Task: estimate the LDA result for Na2Se (I4/mmm).
Answer: atomic volume 24.6 Å^3/atom
Experimentally, Na2Se (Fm-3m) has a volume of 26.31 Å³/atom (diffraction).

Task: estimate the PET-OMat-S (machine-learned potential) result for monoclinic ordered CaMg0.5Cd0.5Si2O6 (No. 5).
Answer: atomic volume 12.1 Å^3/atom

Task: estimate the PBE result for monoclinic CoAl6 (No. 12).
Answer: atomic volume 15.1 Å^3/atom

Task: estimate the MACE-MPA-0+D3(BJ) (machine-learned potential) result for monoclinic K2NaTaNb2O9 (No. 6).
Answer: atomic volume 13.0 Å^3/atom